With rev-vdW-DF2, we obtain for Ge3SiO8 (space group C2/m) (-2.4% uniaxial strain along [001], other dimensions held) a harmonic average of the effective mass of holes over crystal directions of 1.329 m0.
With PET-OMat-S (machine-learned potential), we obtain for rutile VO2 (space group No. 136) (uniaxial [100] strain of +1%) a mean atomic volume of 10.3 Å³ per atom. Experiment gives unstrained VO2 (P42/mnm) a volume of 9.77 Å³/atom (diffraction).
With MACE-MPA-0 (machine-learned potential), we obtain for WCoGe2Si2 (space group P4/mmm) (remark: without LO-TO splitting) a maximum zone-center phonon frequency (no LO-TO splitting) of 302 cm⁻¹.
Calculations on beta-In2S3 (-0.5% equibiaxial strain in (001)) with LDA yield a (001) out-of-plane strain of 0.682 %.
With MACE-MPA-0 (machine-learned potential), we obtain for Sc2O2Se (space group No. 139) a Hill-averaged shear modulus GH of 30.00 GPa, a Young's modulus (Voigt–Reuss–Hill average) of 80.53 GPa, a c11 of 213.2 GPa, a c12 of 46.99 GPa, a c13 of 29.46 GPa and a c33 of 144.8 GPa.
With PBEsol, we obtain for a sheet of TiSSe (remark: doubtful) an ionisation energy of 6.21 eV.
Calculations on Cu3Au-type Pt3Mn with PBEsol (remark: without LO-TO splitting) yield a maximum zone-center phonon frequency (no LO-TO splitting) of 210 cm⁻¹.
With r2SCAN, we obtain for alpha-WB (space group No. 141) an a-axis lattice constant of 3.133 Å, a unit-cell edge length c of 16.90 Å, a crystallographic density Dx of 15.59 g/cm³, an average nearest-neighbor distance ⟨dNN⟩ of 2.103 Å, a minimum first-shell distance around W of 2.320 Å and a longest W bond length in the first coordination shell of 2.484 Å. As measured, it has a = 3.115, c = 16.93 Å (α, MoB type) and a density of 15.2 g/cm³ (298 K).